Compound, Symmetry, System, Theory, Remark, Result, lab value
ZrTaCSn, "P3m1, No. 156", "P3m1 ordering, 17% unlike pairs", DFT-PBEsol, -, volume per atom 16.4 Å3/atom, -
Ti2MnFeCu2Al2, "P-4m2, No. 115", at the lattice parameters of Ti2MnFePt2Al2, DFT-PBEsol, -, density of electronic states g(E) within roughly 0.2 eV on either side of the Fermi level 0.762 states/eV per atom; spin polarisation near the Fermi level -1.12 %; largest on-site spin moment 1.031 μB; MAE per atom (> 0 for easy axis) 0.000 meV/atom; magnetocrystalline anisotropy energy per unit volume (positive values favor an easy axis) -0.002 MJ/m³; orbital moment m_orb of the most strongly magnetic element 0.032 μB, -
V3Cr3Ge2, "Pmm2, No. 25", [010]–[001] shear strain: +3%, DFT-r2SCAN, -, density of electronic states g(E) within roughly 0.2 eV on either side of the Fermi level 0.460 states/eV per atom; strain energy 4.028 meV/atom; tangential stress 3.492 GPa, -
UMo6S8, "R-3, No. 148", -, PET-OMat-S (machine-learned potential), -, arithmetic mean of the Voigt and Reuss shear moduli 55.71 GPa; VRH Young's modulus 138.3 GPa; elastic stiffness constant C11 138.1 GPa; elastic stiffness constant C12 39.55 GPa; elastic stiffness constant C13 61.81 GPa; elastic stiffness constant C33 232.7 GPa, -
CoNi2Cu2, "P-3m1, No. 164", -, EAM (force field), -, min. optical phonon freq. at Γ (imag. as negative) 68.64 cm⁻¹, -
Li7TaO6, "R3, No. 146", +1% (10-10) biaxial strain, r2SCAN-L, -, hole eff. mass (directional harmonic avg.) 1.286 m_e, -
SnC, P-4m2, -, DFT (LDA), -, density of electronic states g(E) within roughly 0.2 eV on either side of the Fermi level 0.340 states/eV per atom, -
SrTiH4, "R-3m, No. 166", 4 GPa, DFT-r2SCAN, -, min. optical phonon freq. at Γ (imag. as negative) 133.8 cm⁻¹, -
C16H12O2, "P21, No. 4", -, r2SCAN+D3(BJ)-ATM, doubtful, hole eff. mass (directional harmonic avg.) 3.648 m_e, -
Ca3GeO, "Imma, No. 74", -, r2SCAN+D3(BJ)-ATM, -, volume per atom 20.6 Å3/atom, Ca3GeO (Pm-3m): volume = 21.14 Å³/atom (diffraction)
ordered Ge0.125Si0.875, "R-3m, No. 166", +0.8% (0001) biaxial strain, DFT (LDA), -, theoretical band-gap energy 0.00 eV, -
Li2RaGeSe4, I-42m, "-2.4% uniaxial strain along [100], other dimensions held", DFT-r2SCAN, -, theoretical E_g^dir 1.846 eV, -
ZnCu2In2S5, "P1, No. 1", -, DFT-HSE06, -, theoretical band-gap energy 0.99 eV, -
NbFeAs, "P-62m, No. 189", -, PBEsol+DMFT, not the ground state, largest paramagnetic-state d-shell local moment at long times 0.618 μB; largest instantaneous d-shell moment m_inst 1.845 μB; m*/m_band 1.729, -
xenon, "Im-3m, No. 229", 0.5 GPa, DFT (LDA), -, strong-absorption onset (α = 10 μm⁻¹) 6.527 eV; reflectance (589 nm) 5.819 %; real refractive index (589 nm) 1.636; 589 nm extinction coefficient 0.000; real refractive index (193 nm) 2.057; 193 nm extinction coefficient 0.138, "Xe (solid, Fm-3m) at ambient pressure: refractive index = 1.443 (at 546.1 nm, solid at the triple point)"
RbZn2Cl5, "C2, No. 5", -, DFT-PBEsol, -, incompressibility 8 GPa, -